Calculated properties

PBEsol run on Pt in Fm-3m finished: elastic stiffness c44 = 74.83 GPa, polarization-averaged intraband plasma energy = 8.880 eV, directionally averaged resistivity–mean free path product = 3.432 10⁻¹⁶ Ω m², Poisson's ratio (Voigt–Reuss–Hill average) = 0.396, vL (polycrystal) = 4.171 km s⁻¹, isotropic aggregate VS = 1.735 km s⁻¹; vs lab value: C44 = 76.5 GPa (single crystal, 300 K), plasma energy = 5.15 eV (Drude fit by eye to infrared optical constants), Poisson's ratio = 0.39, longitudinal speed of sound = 3.96 km/s (polycrystal, 293 K), transverse speed of sound = 1730 m/s (293 K)
PET-OMAD-S (machine-learned potential) run on Al1 As1 In2 N2 in No. 119 finished: elastic stiffness c44 = 28.10 GPa, Poisson's ratio (Voigt–Reuss–Hill average) = 0.383, HV (empirical estimate) = 4.262 GPa, vL (polycrystal) = 5.017 km s⁻¹, isotropic aggregate VS = 2.185 km s⁻¹, elastic-constant Debye temperature TD = 286.7 K
SevenNet-l3i5 (machine-learned potential) run on tungsten molybdenum carbide (WMoC) in No. 160 finished: elastic stiffness c44 = 79.94 GPa, Poisson's ratio (Voigt–Reuss–Hill average) = 0.355, vL (polycrystal) = 5.201 km s⁻¹, isotropic aggregate VS = 2.465 km s⁻¹, elastic-constant Debye temperature TD = 353.3 K
PET-OMAD-S (machine-learned potential) run on Pb2 S2 Se1 Sn1 in No. 164 finished: elastic stiffness c44 = 46.02 GPa, Poisson's ratio (Voigt–Reuss–Hill average) = 0.297, vL (polycrystal) = 3.461 km s⁻¹, isotropic aggregate VS = 1.859 km s⁻¹, elastic-constant Debye temperature TD = 209.0 K
PBEsol run on intermetallic YAg in No. 221 finished: elastic stiffness c44 = 38.18 GPa, Poisson's ratio (Voigt–Reuss–Hill average) = 0.329, vL (polycrystal) = 4.013 km s⁻¹, isotropic aggregate VS = 2.028 km s⁻¹, elastic-constant Debye temperature TD = 238.1 K; vs lab value: C44 = 37.2 GPa (300 K, experiment quoted from Morris et al. 2004)
PET-OMAD-S (machine-learned potential) run on 2H-silver finished: elastic stiffness c44 = 35.31 GPa, Poisson's ratio (Voigt–Reuss–Hill average) = 0.341, vL (polycrystal) = 3.965 km s⁻¹, isotropic aggregate VS = 1.948 km s⁻¹, elastic-constant Debye temperature TD = 255.1 K; vs lab value: Ag (Fm-3m): longitudinal speed of sound = 3.71 km/s, transverse speed of sound = 1640 m/s, Debye temperature = 225 K (compiled low-temperature limit); Ag (fcc, Fm-3m): Poisson's ratio = 0.37 (annealed)
PBEsol run on zincblende beryllium sulfide in No. 216, at 9 GPa finished: elastic stiffness c44 = 92.81 GPa, Poisson's ratio (Voigt–Reuss–Hill average) = 0.267, vL (polycrystal) = 9.310 km s⁻¹, isotropic aggregate VS = 5.251 km s⁻¹, elastic-constant Debye temperature TD = 738.4 K
PET-OMat-S (machine-learned potential) run on titanium molybdenum carbide (TiMoC) in No. 156 (remark: doubtful: the cell is unstable against strain in DFT) finished: elastic stiffness c44 = 63.94 GPa, Poisson's ratio (Voigt–Reuss–Hill average) = 0.326, vL (polycrystal) = 6.918 km s⁻¹, isotropic aggregate VS = 3.516 km s⁻¹, elastic-constant Debye temperature TD = 503.0 K
PBEsol run on Ca3 Cl3 Sb1 in No. 221 finished: elastic stiffness c44 = 15.92 GPa, Poisson's ratio (Voigt–Reuss–Hill average) = 0.237, vL (polycrystal) = 4.801 km s⁻¹, isotropic aggregate VS = 2.818 km s⁻¹, elastic-constant Debye temperature TD = 302.1 K
PBE run on B2 PdIn finished: elastic stiffness c44 = 44.99 GPa, Poisson's ratio (Voigt–Reuss–Hill average) = 0.386, vL (polycrystal) = 3.845 km s⁻¹, isotropic aggregate VS = 1.657 km s⁻¹, elastic-constant Debye temperature TD = 212.5 K
PET-OMAD-S (machine-learned potential) run on intermetallic CoAl₃ in No. 123 finished: elastic stiffness c44 = 15.14 GPa, Poisson's ratio (Voigt–Reuss–Hill average) = 0.335
PBEsol run on CsCl-type cesium iodide finished: elastic stiffness c44 = 7.19 GPa, Poisson's ratio (Voigt–Reuss–Hill average) = 0.244, vL (polycrystal) = 2.228 km s⁻¹, isotropic aggregate VS = 1.296 km s⁻¹, elastic-constant Debye temperature TD = 119.5 K; vs lab value: C44 = 6.29 GPa (CsCl type, single crystal, 298 K, adiabatic), Poisson's ratio = 0.26 (CsCl type), longitudinal speed of sound = 2.212 km/s (CsCl structure, polycrystal, derived from elastic constants and density, VRH average), transverse speed of sound = 1.276 km/s (CsCl type, 286 K, Hill average from single-crystal constants, ultrasonic pulse), Debye temperature = 100 K
PET-OMAD-S (machine-learned potential) run on dolomite CaMgC₂O₆ in No. 148 finished: elastic stiffness c44 = 39.28 GPa, Poisson's ratio (Voigt–Reuss–Hill average) = 0.293, vL (polycrystal) = 7.271 km s⁻¹, isotropic aggregate VS = 3.930 km s⁻¹, elastic-constant Debye temperature TD = 594.1 K; vs lab value: C44 = 39.8 GPa (dolomite), Poisson's ratio = 0.3 (dolomite), longitudinal speed of sound = 7.34 km/s (dolomite, isotropic polycrystal average), transverse speed of sound = 3.96 km/s (dolomite, isotropic polycrystal average), Debye temperature = 602.5 K (single crystal, 298 K, from elastic constants, Hill average from single-crystal elastic constants, ultrasonic pulse)
LDA run on zirconium cobalt arsenide (ZrCoAs) in No. 216 finished: elastic stiffness c44 = 87.25 GPa, Poisson's ratio (Voigt–Reuss–Hill average) = 0.276, vL (polycrystal) = 6.155 km s⁻¹, isotropic aggregate VS = 3.421 km s⁻¹, elastic-constant Debye temperature TD = 453.7 K
PET-OMAD-S (machine-learned potential) run on CaZn2As2 in P-3m1 finished: elastic stiffness c44 = 26.88 GPa, Poisson's ratio (Voigt–Reuss–Hill average) = 0.262, vL (polycrystal) = 4.577 km s⁻¹, isotropic aggregate VS = 2.600 km s⁻¹, elastic-constant Debye temperature TD = 315.2 K
PET-OMAD-S (machine-learned potential) run on Al2 As1 P1 in No. 166 finished: elastic stiffness c44 = 62.15 GPa, Poisson's ratio (Voigt–Reuss–Hill average) = 0.297, vL (polycrystal) = 6.191 km s⁻¹, isotropic aggregate VS = 3.324 km s⁻¹, elastic-constant Debye temperature TD = 430.2 K
PET-OMAD-S (machine-learned potential) run on beryllium zirconium silicide (BeZrSi) in No. 194 finished: elastic stiffness c44 = 128.1 GPa, Poisson's ratio (Voigt–Reuss–Hill average) = 0.157, vL (polycrystal) = 7.605 km s⁻¹, isotropic aggregate VS = 4.850 km s⁻¹, elastic-constant Debye temperature TD = 654.9 K
PBEsol run on cadmium mercury telluride (CdHgTe₂) in No. 115 finished: elastic stiffness c44 = 19.68 GPa, Poisson's ratio (Voigt–Reuss–Hill average) = 0.351, vL (polycrystal) = 2.958 km s⁻¹, isotropic aggregate VS = 1.418 km s⁻¹, elastic-constant Debye temperature TD = 145.9 K
PBEsol run on rhombohedral germanium telluride, at 4 GPa finished: elastic stiffness c44 = 70.12 GPa, Poisson's ratio (Voigt–Reuss–Hill average) = 0.214, vL (polycrystal) = 4.323 km s⁻¹, isotropic aggregate VS = 2.609 km s⁻¹, elastic-constant Debye temperature TD = 296.4 K; vs lab value: GeTe (R3m) at ambient pressure: Poisson's ratio = 0.27 (resonant ultrasound spectroscopy at room temperature), longitudinal speed of sound = 3437 m/s, transverse speed of sound = 1.74 km/s (polycrystal, 300 K, resonant ultrasound), Debye temperature = 166 K (calorimetric, from liquid-helium-range heat capacity)
LDA run on HfNiGe in F-43m finished: elastic stiffness c44 = 97.59 GPa, Poisson's ratio (Voigt–Reuss–Hill average) = 0.265, vL (polycrystal) = 5.230 km s⁻¹, isotropic aggregate VS = 2.959 km s⁻¹, elastic-constant Debye temperature TD = 391.0 K
LDA run on CaCl2 in Fm-3m finished: elastic stiffness c44 = 8.50 GPa, Poisson's ratio (Voigt–Reuss–Hill average) = 0.346, vL (polycrystal) = 5.249 km s⁻¹, isotropic aggregate VS = 2.549 km s⁻¹, elastic-constant Debye temperature TD = 299.0 K
LDA run on magnesium nickel phosphide (MgNiP) in No. 216 finished: elastic stiffness c44 = 43.01 GPa, Poisson's ratio (Voigt–Reuss–Hill average) = 0.339, vL (polycrystal) = 6.403 km s⁻¹, isotropic aggregate VS = 3.164 km s⁻¹, elastic-constant Debye temperature TD = 440.9 K
LDA run on cubic tantalum carbide, at 7.5 GPa finished: elastic stiffness c44 = 191.2 GPa, Poisson's ratio (Voigt–Reuss–Hill average) = 0.238, vL (polycrystal) = 6.914 km s⁻¹, isotropic aggregate VS = 4.055 km s⁻¹, elastic-constant Debye temperature TD = 609.1 K; vs lab value: TaC (B1, Fm-3m) at ambient pressure: C44 = 190 GPa (single crystal, neutron data); TaC (Fm-3m) at ambient pressure: Debye temperature = 616 K (calorimetric, per gram-atom of alloy, low-temperature heat capacity); TaC (face centered cubic, Fm-3m) at ambient pressure: Poisson's ratio = 0.24
MACE-MPA-0 (machine-learned potential) run on TiNbRu2 in P4/mmm finished: elastic stiffness c44 = 57.51 GPa, Poisson's ratio (Voigt–Reuss–Hill average) = 0.352, vL (polycrystal) = 5.840 km s⁻¹, isotropic aggregate VS = 2.789 km s⁻¹, elastic-constant Debye temperature TD = 376.4 K